Simulation summary

MnVB$_4$ (Pmmm)
functional: PBE
ΔE$_f$: -0.50 eV/atom

VTiBa$_2$S$_6$ (P-3m1), +1% biaxial strain in the (0001) plane
functional: PBEsol
remark: doubtful
density of states within about 0.2 eV of the Fermi energy: 0.352 states/eV per atom
near-E$_F$ spin polarization: 43.00 %

EuNi2As2 (I4/mmm), -0.8% biaxial strain in the (001) plane
functional: PBE
mean atomic volume: 17.0 Å^3/atom

TaWMo2Se8 (Pmm2), +2% biaxial strain in the (010) plane
functional: PBE+D3(BJ)
mean atomic volume: 20.7 Å^3/atom

Cd$_8$S$_3$Se$_5$ (P2/m)
functional: PBEsol
ΔE$_f$: -0.49 eV/atom

HgPbTe$_2$ (R-3m)
functional: PBE+SOC
theoretical band-gap energy: 0.00 eV

ScInAl2O6 (R3)
functional: GW (G0W0 from PBE)
theoretical direct band gap: 5.674 eV

AlScB$_2$N$_4$ (R3m), on the lattice of GaAlB2N4
functional: PBEsol
lowest ω$_{opt}$(Γ) (< 0 if imaginary): -88.26 cm^-1
mean high-frequency relative permittivity: 6.326
long-wavelength refractive index n$_∞$ averaged over polarisation directions: 2.515
birefringence (n$_e$ − n$_o$): -0.125

R8 Ge, +1.6% biaxial strain in the (0001) plane
functional: MACE-MPA-0 (machine-learned potential)
mean atomic volume: 21.9 Å^3/atom
observed: unstrained Ge (Fd-3m): volume 22.64 Å³/atom (298 K, diffraction)

SnSrBr$_4$ (P4/nmm), at 2 GPa
functional: rVV10
effective mass of electrons: 0.48 m0

B11 AgZr (P4/nmm), -0.5% biaxial strain in the (100) plane
functional: PET-OMAD-S (machine-learned potential)
remark: without LO-TO splitting
highest optical phonon frequency at Γ: 213 cm^-1

Al$_4$Ni$_2$NbTa (Cm)
functional: WC
density of states within about 0.2 eV of the Fermi energy: 0.753 states/eV per atom